First-principles data

compound; space group; system; functional; remark; result; experimental value
KBaAs; P-62m; -; MS2; -; calculated band gap E_g 0.83 eV; -
CuHg2AlSe4; Cm, no. 8; -; DFT (PBEsol); -; volume 24.9 Å³/atom; -
FePdP; P4/nmm; -; r2SCAN meta-GGA; doubtful: two programs disagree under PBEsol; degree of spin polarisation around E_F -73.43 %; -
Nb3CrC2N2; P3m1, no. 156; FM spin arrangement; v2-sregTM; -; calculated band gap E_g 0.00 eV; -
Ca2Au2Cu3; C2/m; +2.4% uniaxial strain along [001]; r2SCAN meta-GGA; -; "longest Cu bond length in the first coordination shell 3.180 Å; mean strain normal to the load axis -0.816 %"; -
La2Rh4PtBi3; P-4m2, no. 115; -; r2SCAN meta-GGA; -; "density 11.32 g/cm^3; nearest-neighbor distance averaged over all atoms 2.780 Å; a-axis length 4.210 Å; cell length c 12.50 Å; average distance from the Pt site to its 4 nearest neighbors 2.892 Å"; -
CClN; Pmmn, no. 59; pressure: 1.5 GPa; optB88-vdW; without LO-TO splitting; top zone-centre optical mode 2234 cm^-1; CClN (Pmmn) at ambient pressure: highest zone-centre phonon 2210 cm⁻¹ (polycrystal, 78 K, Raman)
ZrFeSi; P4/nmm, no. 129; -; HISS; -; "N(E) within ~0.2 eV of E_F 0.299 states/eV per atom; polycrystalline shear modulus in the Voigt-Reuss-Hill approximation 105.6 GPa; polycrystalline Young's modulus (Hill) 258.4 GPa; second-order elastic constant C11 326.4 GPa; second-order elastic constant C12 96.01 GPa; second-order elastic constant C13 82.15 GPa"; -
RhAlCu2; Pmm2, no. 25; -1% isotropic strain within the (001) plane; r2SCAN meta-GGA; -; "a-axis length 2.703 Å; length of lattice vector b 8.133 Å; cell length c 4.620 Å; density 8.401 g/cm^3; nearest-neighbor distance averaged over all atoms 2.507 Å; shortest Rh nearest-neighbour distance 2.529 Å"; -
URh2Ge2; I4/mmm, no. 139; [100] axis strained by +2.4%, remaining dimensions unchanged; HSE06 hybrid DFT; -; total magnetic moment per atom 0.00 μB/atom; -
CdH12TeO9; R3, no. 146; pressure: 3 GPa; EV93; -; calculated band gap E_g 4.86 eV; -
ScAgTeSe; P2/m, no. 10; -; PET-MAD-S 1.6 (machine-learned potential); -; "polycrystalline shear modulus in the Voigt-Reuss-Hill approximation 20.22 GPa; polycrystalline Young's modulus (Hill) 54.06 GPa; Poisson's ratio (Hill) 0.337; polycrystalline longitudinal elastic wave velocity v_l 3.670 km s⁻¹; isotropic aggregate V_S 1.821 km s⁻¹; Debye temperature from elastic constants 209.6 K"; -
Ta6Pd7; R-3m, no. 166; -; DFT (PBEsol); -; "second-order elastic constant C33 397.9 GPa; second-order elastic constant C44 50.56 GPa; Poisson's ratio (Hill) 0.341; polycrystalline longitudinal elastic wave velocity v_l 4.809 km s⁻¹; isotropic aggregate V_S 2.364 km s⁻¹; Debye temperature from elastic constants 313.9 K"; -
PbBi3Fe3TiO12; R3, no. 146; -; DFT (PBEsol); -; calculated band gap E_g 0.00 eV; -
TaMnIr2; Pmmm; +0.75% biaxial strain in the (001) plane; DFT (PBEsol); not the ground state; total magnetic moment per atom 0.00 μB/atom; -
alpha-elemental nitrogen; Pa-3, no. 205; -; r2SCAN meta-GGA; doubtful: it includes the strain energy of another functional's geometry; total-energy difference E − E_P63/mmc -9.83 meV/atom; -
Pd2AuTl; P42/mmc; at 2 GPa; DFT-LDA; -; N(E) within ~0.4 eV of E_F 0.373 states/eV per atom; -
BaLaTi2O5; P4/mmm, no. 123; -; DFT-LDA; doubtful: it includes the strain energy of another functional's geometry; E_form -3.34 eV per atom; -
NbPd7; Fm-3m; at 3 GPa; HSE06 hybrid DFT; -; calculated band gap E_g 0.00 eV; -
Mg5Ni6Al; Immm, no. 71; keeping the Mg5Pt6Al lattice; DFT (PBEsol); -; "N(E) within ~0.4 eV of E_F 0.495 states/eV per atom; polycrystalline shear modulus in the Voigt-Reuss-Hill approximation 37.48 GPa; polycrystalline Young's modulus (Hill) 91.58 GPa; Poisson's ratio (Hill) 0.222; polycrystalline longitudinal elastic wave velocity v_l 4.780 km s⁻¹; isotropic aggregate V_S 2.858 km s⁻¹"; -
V2MoO8; Cmm2, no. 35; +2% isotropic strain within the (010) plane; r2SCAN meta-GGA; -; "orientationally averaged effective hole mass (harmonic average) 2.072 m_e; total energy per atom referenced to zero strain 5.177 meV/atom; mean in-plane stress σ_∥ (positive = tensile) 3.325 GPa"; -
TiFe2In; P4/mmm; -; MACE-MPA-0 (machine-learned potential); -; volume 14.4 Å³/atom; -
Ba3Co; Cmmm; -; DFT-LDA; doubtful: it includes the strain energy of another functional's geometry; E_form 0.33 eV per atom; -
LaNiSn; P63/mmc; -; PET-OMat-S (machine-learned potential); -; volume 24.1 Å³/atom; -